First-principles data

Calculations on molybdenum diarsenide (C2/m) (-1.6% biaxial strain in the (001) plane) with HSE06 yield a volume per atom of 16.1 Å³ per atom. In experiments on unstrained MoAs2 (C2), the volume is 16.77 Å³/atom (diffraction).
With vdW-DF-C09, we obtain for sodium lutetium sulfide (R-3m) a volume per atom of 21.2 Å³ per atom. Measurements on NaLuS2 (R-3m) find a volume of 21.49 Å³/atom (293 K, diffraction).